DFT results

## Au₂K (Imma)
r²SCAN+SOC results
formation energy from the elements: -0.23 eV atom⁻¹

## PbSn₅S₂Se₂Te₂ (Amm2)
r2SCAN meta-GGA results
formation energy from the elements: -0.37 eV atom⁻¹

## Ga₅NAs₄ (R3m)
HSE06 hybrid DFT results
formation energy from the elements: -0.25 eV atom⁻¹

## Ta₂BP (P6₃/mmc)
OFR2 results
formation energy from the elements: -0.87 eV atom⁻¹

## Co₂YSiAs (I4mm)
SevenNet-l3i5 (machine-learned potential) results
formation energy from the elements: -0.83 eV atom⁻¹

## SnCdAg₂Te₄ (I4̄2m)
PBEsol+D3(BJ) results
formation energy from the elements: -0.06 eV atom⁻¹

## WLaO₄ (Cmmm)
HSE06 hybrid DFT results
formation energy from the elements: -2.48 eV atom⁻¹

## Ni₃La₂P₄ (P4̄m2)
r2SCAN meta-GGA results
formation energy from the elements: -1.10 eV atom⁻¹

## GaRh₇ (Fm3̄m)
HSE06 hybrid DFT results
formation energy from the elements: -0.26 eV atom⁻¹

## LaPt4Zn (Cmmm)
DFT-LDA results
formation energy from the elements: -0.81 eV atom⁻¹

## InCdPSe (R3m)
DFT (PBEsol) results
formation energy from the elements: -0.37 eV atom⁻¹

## B₃As₂Sb (P3m1)
PET-OMat-S (machine-learned potential) results
formation energy from the elements: 0.19 eV atom⁻¹

## MoIrGe (F-43m)
vdW-DF3-opt2 results
formation energy from the elements: -0.08 eV atom⁻¹

## ordered Cu₂ZnGeSe₂.₅S₁.₅ (P1)
DFT (PBEsol) results
formation energy from the elements: -0.39 eV atom⁻¹

## LaYPdZn (F-43m)
r2SCAN meta-GGA results
formation energy from the elements: -0.56 eV atom⁻¹

## Pd₆MoMg (P4/mmm)
SG4 results
formation energy from the elements: -0.31 eV atom⁻¹

## Zr₂Hg₃Cs₂S₈ (P1̄)
r2SCAN meta-GGA results
formation energy from the elements: -1.11 eV atom⁻¹

## La2SbSe (R-3m)
r²SCAN+D3(BJ)-ATM results
formation energy from the elements: -1.91 eV atom⁻¹

## SnPd₂AgAu₂ (P4̄m2)
HSE06 hybrid DFT results
formation energy from the elements: -0.05 eV atom⁻¹

## MgCdSi2P4 (I-4)
DFT (PBEsol) results
formation energy from the elements: -0.32 eV atom⁻¹

## Cu₄PbBaO₆ (C2/m)
SCAN results
remark: doubtful: it includes the strain energy of another functional's geometry
formation energy from the elements: -1.16 eV atom⁻¹

## Ga₂Ta₄CN (P3̄m1)
vdW-DF3-opt1 results
remark: doubtful: it includes the strain energy of another functional's geometry
formation energy from the elements: -0.65 eV atom⁻¹

## Mn₂P (P4/nmm)
HSE06 hybrid DFT results
remark: not the ground state; doubtful
formation energy from the elements: -0.32 eV atom⁻¹

## LaSc2In2Ga (I4/mmm)
PET-OMat-S (machine-learned potential) results
formation energy from the elements: -0.48 eV atom⁻¹

## TaYO₄ (I4₁/amd)
DFT (PBEsol) results
formation energy from the elements: -3.22 eV atom⁻¹
measured: TaYO4 (M' monoclinic, P2/c): formation enthalpy -2067 kJ/mol (powder, 298 K, oxide melt solution calorimetry with literature oxide enthalpies)

## BeAu2SiSe4 (I-42m)
optPBE-vdW results
formation energy from the elements: -0.19 eV atom⁻¹

## Ga₄Pt₃La (P4/mmm)
PET-OMAD-S (machine-learned potential) results
formation energy from the elements: -0.79 eV atom⁻¹

## CuLaSi₃ (I4mm)
RPA@r²SCAN results
formation energy from the elements: -0.33 eV atom⁻¹

## Ag2HgSnS4 (I-42m)
DFT (PBEsol) results
formation energy from the elements: -0.25 eV atom⁻¹

## PtPd₃Zn₂Si₄ (C2)
r2SCAN meta-GGA results
formation energy from the elements: -0.41 eV atom⁻¹

## SnAg₂CuTe₄ (I4̄2m)
r2SCAN meta-GGA results
formation energy from the elements: -0.14 eV atom⁻¹

## In₃AlNP₂As (Pm)
DFT (PBEsol) results
formation energy from the elements: -0.14 eV atom⁻¹